Calculated properties

crystal, symmetry, theory, K_0 [GPa], observed
Ni21In14Sn5Sb2, "P6/mmm, hexagonal", r2SCAN, 120, -
Cu5Sn4, "Imm2, orthorhombic", r2SCAN, 95, -
YNi4In, "Cmmm, orthorhombic", r2SCAN, 141, -
CaIrO3, "C2/m, monoclinic", r2SCAN, 123, "CaIrO3 (Cmcm): bulk modulus 181 GPa (single crystal, single-crystal compression to 8 GPa)"